Simulation summary

CaPbCu4O6 (Pmm2), 1:1 superlattice by LAK => density of states within about 0.4 eV of the Fermi energy 0.296 states/eV per atom
La2ScGaC (P4/mmm) by PBEsol => ρ 5.638 g/cm^3, ⟨dNN⟩ 2.607 Å, lattice constant a 5.173 Å, c lattice constant 4.452 Å, average bond length from La to its 2 closest atoms 2.587 Å
La2SeSF2 (P4mm), 1 + 1 superlattice by PBEsol => formation enthalpy -3.08 eV atom⁻¹
FeCoPt2Ni2 (P-6m2), 1:1 superlattice by LDA => net magnetic moment μ 1.11 μB per atom
Ni3C (P6_322) by r2SCAN-L => 589 nm reflectivity 45.80 %, refractive index n (λ = 589 nm) 2.792, extinction coefficient at 589 nm 2.496, refractive index n (λ = 193 nm) 1.338, extinction coefficient at 193 nm 1.568
Cu2GeTeSe2 (Cmc2_1) by HSE06 => strong-absorption onset (α = 10 μm⁻¹) 1.594 eV, 589 nm reflectivity 36.98 %, refractive index n (λ = 589 nm) 3.402, extinction coefficient at 589 nm 1.488, refractive index n (λ = 193 nm) 2.404, extinction coefficient at 193 nm 1.819
BeMgCdSSe2 (Pmm2), 1:1 superlattice by HSE06 => formation enthalpy -0.99 eV atom⁻¹
AlB2-type YB2 (P6/mmm) by r²SCAN => elastic stiffness coefficient c33 355.3 GPa, elastic stiffness coefficient c44 167.1 GPa, isotropic Poisson ratio (VRH) 0.142, polycrystalline longitudinal sound velocity 8.647 km s⁻¹, vt (polycrystal) 5.583 km s⁻¹, θD from elastic constants 793.7 K
Ta3Ti3Ge2 (R-3), 2 + 2 superlattice by SCAN+rVV10 (remark: doubtful: it includes the strain energy of another functional's geometry) => formation enthalpy -0.35 eV atom⁻¹
MnRuP4 (P2/m) by r²SCAN => ρ 5.541 g/cm^3, ⟨dNN⟩ 2.273 Å, lattice constant a 5.072 Å, unit-cell edge length b 2.828 Å, c lattice constant 5.848 Å, cell angle beta (conventional cell) 90.46 deg
A15 Mo3Si by PBEsol => V/N 14.4 Å³/atom; vs measured: volume = 14.64 Å³/atom (diffraction)
Pu2Ir3Rh3B4 (P6/mmm), 2:2 superlattice by PBEsol+SOC (remark: doubtful: differences from other cells or methods may come from unequal k-meshes, smearings or other settings) => net magnetic moment μ 0.80 μB per atom
WCr5 (Cmmm) by PBEsol => V/N 12.0 Å³/atom
MgTaAu2 (P4/mmm) by r²SCAN => ρ 14.36 g/cm^3, ⟨dNN⟩ 2.852 Å, lattice constant a 3.012 Å, c lattice constant 7.635 Å, average bond length from Au to its 12 closest atoms 2.911 Å
Ti2Ir2SiGe (P-6m2) by HSE06 => calculated band gap Eg 0.00 eV
La2CoNi (P-3m1), 3:3 superlattice by MACE-MPA-0 (machine-learned potential) => formation enthalpy -0.19 eV atom⁻¹
sphalerite-type CdSe by PBEsol => ρ 5.626 g/cm^3, ⟨dNN⟩ 2.637 Å, lattice constant a 6.091 Å, average bond length from Cd to its 4 closest atoms 2.637 Å; vs measured: density = 5.674 g/cm³ (sphalerite), a = 6.05 Å (cubic, 300 K)
SrH2S2, two-dimensional structure by r2SCAN+D3(BJ) => formation enthalpy -1.07 eV atom⁻¹
YNi2SiGe (P4/nmm), 1 + 1 superlattice by r²SCAN => formation enthalpy -0.80 eV atom⁻¹
RhAuCd2In2 (P4/mmm), 2 + 2 superlattice by PBEsol => elastic stiffness coefficient c33 107.3 GPa, elastic stiffness coefficient c44 16.94 GPa, isotropic Poisson ratio (VRH) 0.407, polycrystalline longitudinal sound velocity 3.373 km s⁻¹, vt (polycrystal) 1.337 km s⁻¹, θD from elastic constants 161.8 K
CsSnI3 (R3m) by PBEsol => formation enthalpy -1.12 eV atom⁻¹
Zn2Pt3 (R-3m) by r²SCAN => V/N 14.8 Å³/atom
VPd2 (Immm) by WC => density of states within about 0.4 eV of the Fermi energy 0.849 states/eV per atom
Tl2Ag2SeS (P2_1/m), 2:2 superlattice by PBEsol => formation enthalpy -0.19 eV atom⁻¹
Sr2MnZnO2S2 (P3m1) by r²SCAN => net magnetic moment μ 0.62 μB per atom
KEuO2 (R-3m) by r²SCAN => V/N 16.9 Å³/atom
Pb2CdSe3 (Immm) by PBEsol => bulk modulus B 58 GPa
Cd2SiGeN4 (P222_1), 2:2 superlattice by RS-DDH => calculated band gap Eg 2.61 eV
Ni2PdPtSi2 (P4mm), 1 + 1 superlattice by N12-SX => calculated band gap Eg 0.00 eV
InS (Pnnm) by r2SCAN+D4 => calculated band gap Eg 1.60 eV; vs measured: band gap = 1.9 eV (single crystal, 300 K, optical measurements)
TaVIr2 (P4/mmm), 1:1 superlattice by TPSS => formation enthalpy -0.55 eV atom⁻¹
Rh2SnSiS2 (P21), 2 + 2 superlattice by r²SCAN => ρ 6.690 g/cm^3, ⟨dNN⟩ 2.360 Å, lattice constant a 6.026 Å, unit-cell edge length b 6.065 Å, c lattice constant 6.067 Å, cell angle beta (conventional cell) 111.1 deg